Calculated properties

ordered In0.75Al0.25As0.75Sb0.25 (Pmm2), at p = 1.5 GPa by DFT-HSE06 (remark: without LO-TO splitting) -> ω_max(Γ) 349 1/cm
SO2 (P21), at p = 1.5 GPa by CHGNet 0.3.0+D3(BJ) (machine-learned potential) (remark: doubtful: it relaxed to a cell whose proportions differ from the given one's by over 8%; without LO-TO splitting) -> ω_max(Γ) 1180 1/cm [measured: SO2 (Aea2) at ambient pressure: highest zone-centre phonon 1322 cm⁻¹ (infrared absorption)]
Sc2InAlN4 (Cmmm), -3% biaxial strain in the (100) plane by DFT (LDA) -> strain energy 30.86 meV/atom, average of the two in-plane principal stresses (tension taken as positive) -16.12 GPa
TiRu4Pt (F-43m), on the lattice of TiCo4Pt by DFT-r2SCAN (remark: without LO-TO splitting) -> ω_max(Γ) 499 1/cm